DFT results

crystal & space group & system & method & remark & formation energy [eV/atom] & observed \\
\hline
VZn₂Se₂S₂ & P4̄ & superlattice with a 2 + 2 repeat & r2SCAN & - & -0.8 & - \\
MoAs & P6̄m2 & - & PBEsol & - & -0.3 & - \\
Ni₃W & P4/mmm & - & RPA@r²SCAN & doubtful: it includes the strain energy of another functional's geometry & 0.1 & - \\
Pd₂AlCd & Fm3̄m & - & rSCAN & doubtful: it includes the strain energy of another functional's geometry & -0.6 & - \\
AuAgPdSe & Amm2 & superlattice with a 1 + 1 repeat & SCAN+rVV10 & doubtful: it includes the strain energy of another functional's geometry & -0.1 & - \\
Gd4BiSbO4 & Pmmn & 2 + 2 superlattice & SOGGA & doubtful: it includes the strain energy of another functional's geometry & -2.7 & - \\
HfSnPb & C2/m & 2 + 2 superlattice & PET-MAD-S 1.6 (machine-learned potential) & - & -0.1 & - \\
CoW & Pmma & - & LDA & doubtful: it includes the strain energy of another functional's geometry & 0.0 & - \\
Ir₃Co₃Ti₂ & R3̄m & superlattice with a 1 + 1 repeat & SOGGA & - & -0.5 & - \\
Mg₂C₃ & C2/m & - & RPA@r²SCAN & - & 0.1 & Mg2C3 (Pnnm): formation enthalpy 79.5 kJ/mol (298 K) \\
Cu₂GeS₃ & Imm2 & - & r2SCAN & - & -0.4 & Cu2GeS3 (Cc): formation enthalpy -213.7 kJ/mol, or -0.3691 eV/atom (298 K, EMF) \\
NbTaAl & P63/mmc & - & r²SCAN+rVV10 & doubtful: it includes the strain energy of another functional's geometry & -0.2 & - \\
Zr4Ag & I4/mmm & - & PBEsol & - & -0.1 & - \\
TaCuNiPd & Pmm2 & 2 + 2 superlattice & r2SCAN & - & -0.2 & - \\
W₂HfN & P4/nmm & - & rev-vdW-DF2 & doubtful: it includes the strain energy of another functional's geometry & -0.9 & - \\
rutile GeO₂ & P4₂/mnm & - & PBEsol & - & -1.8 & formation enthalpy -580.1 kJ/mol, or -2.004 eV/atom (298.15 K) \\
La2NiPtCu4 & Pc & 2 + 2 superlattice & PBEsol & - & -0.3 & - \\
BiLuYO₂ & Cmmm & superlattice with a 1 + 1 repeat & MACE-MPA-0 (machine-learned potential) & - & -2.8 & - \\
MoB & I41/amd & - & HSE06 & doubtful: it includes the strain energy of another functional's geometry & -0.6 & formation enthalpy -104 kJ/mol (at 298 K) \\
BaSrAt4 & P-3m1 & 1 + 1 superlattice & PET-MAD-S 1.6+D3(BJ) (machine-learned potential) & - & -1.8 & - \\
ZrPtSi2 & Cmcm & - & LDA & doubtful: it includes the strain energy of another functional's geometry & -0.9 & - \\
ordered Ba₀.₅Sr₀.₅S₃ & C2 & superlattice with a 1 + 1 repeat & LDA & doubtful: it includes the strain energy of another functional's geometry & -1.2 & - \\
Ag₂LuYTe₄ & P3̄m1 & superlattice with a 2 + 2 repeat & PET-OMat-S (machine-learned potential) & - & -0.9 & - \\
Ru3As2 & P-3m1 & - & rev-vdW-DF2 & doubtful: it includes the strain energy of another functional's geometry & 0.1 & - \\
PdPtZr₆ & Pm3̄ & - & HSE06 & - & -0.5 & - \\
ZrS2 & Fm-3m & - & PET-OMat-S (machine-learned potential) & - & -1.3 & ZrS2 (hexagonal, P-3m1): formation enthalpy -577.4 kJ/mol (298 K) \\
ordered Cr₂Al₀.₅Ga₀.₅ & P4/mmm & superlattice with a 1 + 1 repeat & PET-OMat-S (machine-learned potential) & - & -0.1 & - \\
TaVCo2Ni2Si6 & Pm & 1 + 1 superlattice & mBEEF & doubtful: it includes the strain energy of another functional's geometry & -0.4 & - \\
SrLiCuO2 & Imma & 1 + 1 superlattice & vdW-DF-C09 & doubtful: it includes the strain energy of another functional's geometry & -2.0 & - \\
InScTeSe & Pm & superlattice with a 1 + 1 repeat & PBEsol & - & -0.8 & - \\
Co₃Ir & Imm2 & - & HSE06 & doubtful: it includes the strain energy of another functional's geometry & -0.1 & - \\
ordered Hf₀.₅Ti₀.₅In₀.₅Ga₀.₅ & P4mm & - & PBEsol & - & -0.4 & - \\